Simulation summary

zinc beryllium telluride (Zn3BeTe4) in P-43m, cubic was studied in r²SCAN0, where its volume equals 26.9 Å³/atom. Within optB86b-vdW, HgSbP in P3m1 is found to have a volume of 24.7 Å³/atom. lanthanum copper tin selenide (La3CuSnSe7) in P6_3, hexagonal was studied in r²SCAN+rVV10, where its volume equals 26.2 Å³/atom. Within r²SCAN, Cd2 Ge3 O8 in P4_332, cubic is found to have a volume of 12.1 Å³/atom. CsCl-type RhBe was studied in PBEsol, where its volume equals 10.4 Å³/atom. Within r²SCAN+rVV10, BaIn2O4 in Pnma is found to have a volume of 14.1 Å³/atom. When BaIn2O4 (P21/c) is measured, the volume is 14.68 Å³/atom (diffraction). Within r²SCAN+D4, HgP2 in P-3m1 is found to have a volume of 23.1 Å³/atom. Within r²SCAN, yttrium zinc germanide (YZnGe) in P6_3/mmc, hexagonal is found to have a volume of 20.1 Å³/atom. rubidium yttrium oxide (RbYO2) in R-3m, rhombohedral was studied in r²SCAN, where its volume equals 17.1 Å³/atom. BaNb2O3(PO4)2 in R-3c was studied in HSE06, where its volume equals 14.1 Å³/atom. tetragonal strontium iron molybdenum oxide in I4/m, tetragonal was studied in r²SCAN+U, where its volume equals 12.3 Å³/atom. As measured, Sr2FeMoO6 (I4/mmm) has a volume of 12.28 Å³/atom (diffraction). calcium titanium oxide (Ca4Ti3O10) in Pbca, orthorhombic was studied in r²SCAN+U+rVV10, where its volume equals 11.6 Å³/atom. Within r²SCAN, Ag3 Ga1 O8 P2 in C2/m, monoclinic is found to have a volume of 11.8 Å³/atom. Ba3Fe3SbSi2O14 in P321 was studied in r²SCAN+U, where its volume equals 14.5 Å³/atom. Cu1 La1 S1 Te1 in P2_1/c, monoclinic was studied in r²SCAN+rVV10, where its volume equals 23.3 Å³/atom. Experimentally, Cu1 La1 S1 Te1 (P21/c) has a volume of 23.46 Å³/atom (153 K, diffraction). Within r²SCAN+rVV10, RbAuSe in Cmcm is found to have a volume of 31.3 Å³/atom. In the lab, it shows a volume of 31.76 Å³/atom (diffraction). Within LDA, LiBa3Ti5Ta3O21 in Cmc21 is found to have a volume of 12.1 Å³/atom. LuCu2O4 in I41/a was studied in r²SCAN+U, where its volume equals 10.5 Å³/atom. Within optB86b-vdW, 4H-stannic sulfide in P6_3mc, hexagonal is found to have a volume of 23.1 Å³/atom. CaLaPt2P2 in P-6m2 was studied in r²SCAN, where its volume equals 20.5 Å³/atom. Within r²SCAN+rVV10, cesium magnesium telluride (Cs2Mg3Te4) in Ibam, orthorhombic is found to have a volume of 37.4 Å³/atom. Within r²SCAN+rVV10, scandium molybdenum oxide (Sc6MoO12) in R-3, rhombohedral is found to have a volume of 11.2 Å³/atom. Within r²SCAN, TbZrB4 in P6/mmm is found to have a volume of 11.2 Å³/atom. Within r²SCAN, ZrTiIr in Imma is found to have a volume of 17.5 Å³/atom. N2 O1 Ti2 in P1, triclinic was studied in r²SCAN+rVV10, where its volume equals 10.4 Å³/atom. zirconium gallium nitride (Zr2GaN) in P6_3/mmc, hexagonal was studied in r²SCAN, where its volume equals 16.1 Å³/atom. Within r²SCAN+rVV10, thallium tin telluride (TlSn3Te4) in Cmmm, orthorhombic is found to have a volume of 31.9 Å³/atom. zirconium cobalt antimonide (Zr5CoSb3) in P6_3/mcm, hexagonal was studied in r²SCAN, where its volume equals 20.7 Å³/atom. rock-salt calcium polonide was studied in HSE06, where its volume equals 35.0 Å³/atom. ordered Ga0.25Al0.75N in Pmn2_1, orthorhombic was studied in r²SCAN, where its volume equals 10.6 Å³/atom. Within r²SCAN+U, F2 Fe1 Nb1 Ni1 O4 in Pm, monoclinic is found to have a volume of 11.2 Å³/atom. sodium aluminum titanium oxide (NaAl5Ti2O12) in Pbam, orthorhombic was studied in r²SCAN, where its volume equals 10.2 Å³/atom. In experiments on it, the volume is 10.28 Å³/atom (diffraction).